formula; symmetry; case; functional; cell volume per atom [Å3/atom]; observed
NaAuC2N2; R-3; (0001) in-plane biaxial strain of -0.5%; SevenNet-l3i5 (machine-learned potential); 18.2; -
GaIn3O6; R3; -; DFT-LDA; 11.6; -
double perovskite strontium copper tungstate; -; [100] axis strained uniaxially by +1.5%; SevenNet-0 (machine-learned potential); 13.0; unstrained Sr2CuWO6 (I4/m): volume 12.32 Å³/atom (diffraction)
PdNiSi2; P2_1/m; (001) in-plane biaxial strain of +1.5%; PET-OMat-S (machine-learned potential); 13.8; -
boron nitride; F-43m; [110] axis strained uniaxially by +2.4%; MACE-MPA-0+D3(BJ) (machine-learned potential); 6.0; unstrained BN (F-43m): volume 5.91 Å³/atom (diffraction)
Ca2BiTaO6; P21/c; at 16 GPa; DFT (PBEsol); 12.3; -
vuorelainenite (MnV2O4); -; -; CHGNet 0.3.0 (machine-learned potential); 11.7; volume 11.04 Å³/atom (diffraction)
Sr2Au2SiGe; Pmm2; -; PET-OMat-S (machine-learned potential); 25.3; -